- PbGe4O9 (C2), +3.6% uniaxial strain along [100], other dimensions held: r²SCAN computed lowest direct band-gap energy E_dir 4.201 eV
- B4PBiSb2 (Pmm2): HSE06 computed lowest direct band-gap energy E_dir 0.611 eV
- Mn2SiSe4 (I-42m): r²SCAN (remark: doubtful: it relaxed to a cell whose proportions differ from the given one's by over 8%) lowest Γ-point phonon frequency excluding acoustic modes (imaginary reported as negative) 59.82 1/cm
- Gd2O2Te (No. 139): PBEsol volume 19.1 Å³/atom [experiment: volume 19.67 Å³/atom (diffraction)]
- HfTi2PdNi3As4 (No. 6): PBEsol volume 15.2 Å³/atom
- Ca2BiI (No. 166), on the lattice of Sr2BiI: HSE06 computed energy band gap 1.67 eV
- Pb4Zn4Se7Te (No. 156): PET-OMat-S (machine-learned potential) formation energy per atom -0.49 eV per atom
- C10H6Tl2F4N4 (No. 12): HSE06+D3(BJ) (remark: without LO-TO splitting) highest optical phonon frequency at Γ 3367 1/cm
- Sr2RuFeO6 (No. 12): HSE06 volume 12.0 Å³/atom
- La3Zr3Pd8 (No. 146): PET-OMAD-S (machine-learned potential) c44 8.96 GPa, Poisson's ratio (Voigt–Reuss–Hill average) 0.443, vL (polycrystal) 3.464 km/s, polycrystalline transverse sound velocity 1.105 km/s, Debye temperature (elastic) 137.6 K
- Sc3Cu2Li (No. 123): WC computed energy band gap 0.00 eV
- RbTl2TaSe4 (No. 121): r²SCAN Debye temperature (elastic) 100.8 K